Crystal; Symmetry; Case; experimental value; Theory; Remark; Result
C; Fd-3m; under [111] uniaxial tensile stress; -; HSE06 on r²SCAN geometries; on a coarse k-mesh that may miss the band edges; band gap at the r2SCAN maximum stress 2.01 eV
AlN; P63mc; ordered alloy formed by replacing 1 out of every 8 Al atoms with In, B4 parent lattice, cell formula Al7InN8, cell symmetry P3m1, total charge 0, tensile axis [0001], uniaxial stress conditions; -; HSE06 on r²SCAN geometries; on a coarse k-mesh that may miss the band edges; energy gap E_g at the strain where the r2SCAN stress is largest (top of the filled states to bottom of the empty states, vanishing if the solute adds free electrons or holes) 2.97 eV
AlAs; F-43m; sheared along [1-10] on (111), cell otherwise free to relax; -; DFT-r2SCAN; on a k-mesh that may miss the band edges; "calculated E_g at 17.5% strain in shear 0.70 eV; calculated E_g at 21% strain in shear 0.45 eV; calculated E_g at 24.5% strain in shear 0.19 eV; calculated E_g at 28% strain in shear 0.00 eV; calculated E_g at 31.5% strain in shear 0.00 eV; calculated E_g at 35% strain in shear 0.00 eV"
Σ11 (113)[1-10] symmetric tilt grain boundary in rock-salt MgO; -; -; -; DFT-HSE06; "from thin grains and few k-points, so it can be tenths of an eV off; the two grains' band edges are offset, which narrows the gap"; "calculated band-gap energy 3.90 eV; energy of the highest occupied state relative to the bulk valence-band top -0.05 eV; lowest empty level relative to the bulk CBM -0.70 eV"
AsGa; F-43m; ordered alloy formed by replacing 1 out of every 4 As atoms with Sb, P-43m Ga4As3Sb cell, zero net charge, (111)[11-2] shear deformation with all other strains free to relax; -; DFT-r2SCAN; on a k-mesh that may miss the band edges; "calculated E_LUMO − E_HOMO (shear strain = 17.5%, zero if carrier-doped by the guest) 0.00 eV; calculated E_LUMO − E_HOMO (shear strain = 21%, zero if carrier-doped by the guest) 0.00 eV; calculated E_LUMO − E_HOMO (shear strain = 24.5%, zero if carrier-doped by the guest) 0.00 eV; calculated E_LUMO − E_HOMO (shear strain = 28%, zero if carrier-doped by the guest) 0.00 eV; calculated E_LUMO − E_HOMO (shear strain = 31.5%, zero if carrier-doped by the guest) 0.00 eV; calculated E_LUMO − E_HOMO (shear strain = 35%, zero if carrier-doped by the guest) 0.00 eV"
rutile TiO2 (302)[010] symmetric tilt grain boundary; -; -; -; DFT-HSE06; "from thin grains and few k-points, so it can be tenths of an eV off; the two grains' band edges are offset, which narrows the gap; may depend on the cell's size; a lower structure may exist; the boundary is a wide layer"; "calculated band-gap energy 3.38 eV; energy of the highest occupied state relative to the bulk valence-band top -0.15 eV; lowest empty level relative to the bulk CBM 0.12 eV"
twin boundary on the (-301) plane of β-Ga2O3; -; -; -; DFT-HSE06; from thin grains and few k-points, so it can be tenths of an eV off; "calculated band-gap energy 3.64 eV; energy of the highest occupied state relative to the bulk valence-band top 0.22 eV; lowest empty level relative to the bulk CBM -0.33 eV"
Σ9 (221)[1-10] symmetric tilt grain boundary in diamond-cubic Si; -; -; -; DFT-HSE06; from thin grains and few k-points, so it can be tenths of an eV off; "calculated band-gap energy 1.30 eV; energy of the highest occupied state relative to the bulk valence-band top -0.06 eV; lowest empty level relative to the bulk CBM 0.10 eV"
Al2O3; R-3c; corundum prototype, 1D strain along the normal to (10-10), transverse lattice vectors frozen; -; DFT-r2SCAN; on a k-mesh that may miss the band edges; "calculated band gap at 0% tensile strain 7.19 eV; calculated band gap at 1.2% tensile strain 6.98 eV; calculated band gap at 3% tensile strain 6.67 eV; calculated band gap at 6% tensile strain 6.16 eV; calculated band gap at 9% tensile strain 5.67 eV; calculated band gap at 12% tensile strain 5.21 eV"
O2Si; P3121; α-quartz prototype, biaxial tensile loading, ε_xx = ε_yy, σ_zz = 0, z ⊥ (11-20); -; HSE06 on r²SCAN geometries; "past the first instability in r2SCAN; on a coarse k-mesh that may miss the band edges"; band gap at the r2SCAN maximum stress 2.79 eV
Si3N4; P63/m; β-Si3N4-type structure, in biaxial tension in (11-20), equal strains in the plane, free along its normal; -; DFT-r2SCAN; "on a k-mesh that may miss the band edges; past the peak, where the crystal may have given way; past the first instability in r2SCAN"; calculated E_g (ε_biaxial = 21%) 0.68 eV
MgF2; P42/mnm; cleavage on the (001) plane, rutile-type structure, cut between atomic planes 1.52 Å apart, with Mg and F outermost on both sides; -; DFT-r2SCAN; on a k-mesh that may miss the band edges; "calculated band gap at a rigid opening of 0.15 Å 8.01 eV; calculated band gap at a rigid opening of 0.3 Å 7.87 eV; calculated band gap at a rigid opening of 0.45 Å 7.67 eV; calculated band gap at a rigid opening of 0.49 Å 7.60 eV; calculated band gap at a rigid opening of 0.6 Å 7.42 eV; calculated band gap at a rigid opening of 0.8 Å 7.07 eV"
Σ5 (001) twist grain boundary in diamond-cubic Ge; -; -; -; DFT-HSE06; from thin grains and few k-points, so it can be tenths of an eV off; "calculated band-gap energy 0.75 eV; energy of the highest occupied state relative to the bulk valence-band top -0.26 eV; lowest empty level relative to the bulk CBM -0.22 eV"
NTa; P-6m2; freestanding NW (wire axis ∥ [10-10], D = 0.57 nm), 12 atoms/cell, cell formula Ta6N6; undoped NTa (ε, hexagonal, P-62m): band gap 0 eV (a metal, no gap); PBEsol + non-self-consistent spin-orbit coupling on rescaled r²SCAN geometries; run without spin, though it may be magnetic; calculated bandgap 0.17 eV
free-standing monolayer GeSe (puckered); -; -; -; G₀W₀@r²SCAN; -; calculated energy gap 2.65 eV
CSi; F-43m; decohesion between adjacent (110) planes, separated between two adjacent mixed Si–C layers, originally 1.54 Å apart; -; DFT-r2SCAN; on a k-mesh that may miss the band edges; "calculated band gap at a rigid opening of 0.15 Å 1.66 eV; calculated band gap at a rigid opening of 0.3 Å 1.59 eV; calculated band gap at a rigid opening of 0.45 Å 1.53 eV; calculated band gap at a rigid opening of 0.6 Å 1.47 eV; calculated band gap at a rigid opening of 0.8 Å 1.36 eV; calculated band gap at a rigid opening of 1.05 Å 1.18 eV"
InP; F-43m; under [110] uniaxial tensile stress; -; DFT-r2SCAN; on a k-mesh that may miss the band edges; "calculated band gap at 25% tensile strain 0.00 eV; calculated band gap at 26.2% tensile strain 0.00 eV; calculated band gap at 27.5% tensile strain 0.00 eV"
free-standing monolayer MoS2 (2H) under 4% biaxial tension; -; -; -; r²SCAN+rVV10; -; calculated energy gap 0.88 eV
(101) twin interface in monoclinic ZrO2; -; -; -; DFT-r2SCAN; "from thin grains and few k-points, so it can be tenths of an eV off; a lower structure may exist"; calculated band-gap energy 4.35 eV
GaN; P63mc; wurtzite, uniaxial tension along [10-10], all other stress components relaxed; -; DFT-r2SCAN; on a coarse k-mesh that may miss the band edges; band gap at the r2SCAN maximum stress 0.83 eV
BN; P63/mmc; decohesion between adjacent (0001) planes, hexagonal layered crystal, split across a 3.26 Å gap between atomic planes, exposing boron and nitrogen on each side; -; r²SCAN+rVV10; on a k-mesh that may miss the band edges; "calculated band gap at a rigid opening of 0.15 Å 4.85 eV; calculated band gap at a rigid opening of 0.3 Å 4.86 eV; calculated band gap at a rigid opening of 0.45 Å 4.86 eV; calculated band gap at a rigid opening of 0.55 Å 4.87 eV; calculated band gap at a rigid opening of 0.6 Å 4.87 eV; calculated band gap at a rigid opening of 0.8 Å 4.87 eV"
NbSi2; P6222; free-standing 0.48 nm diameter [2-1-10] nanowire, 6 atoms per repeat, as Nb2Si4; undoped NbSi2 (P6222): band gap 0 eV (a metal, no gap); PBEsol on rescaled r²SCAN geometries; partly reconstructed from the ideal cut; calculated bandgap 0.13 eV
InSb; F-43m; under [110] uniaxial tensile stress; -; DFT-r2SCAN; on a k-mesh that may miss the band edges; "calculated band gap at 12.5% tensile strain 0.00 eV; calculated band gap at 15% tensile strain 0.00 eV; calculated band gap at 17.5% tensile strain 0.00 eV; calculated band gap at 20% tensile strain 0.00 eV; calculated band gap at 22.5% tensile strain 0.00 eV; calculated band gap at 23.8% tensile strain 0.00 eV"
LiNbO3; R3c; LiNbO3-type structure, in compression along [10-10], other stresses relaxed; -; HSE06 on r²SCAN geometries; "past the first instability in r2SCAN; on a coarse k-mesh that may miss the band edges"; band gap at the r2SCAN maximum stress 3.48 eV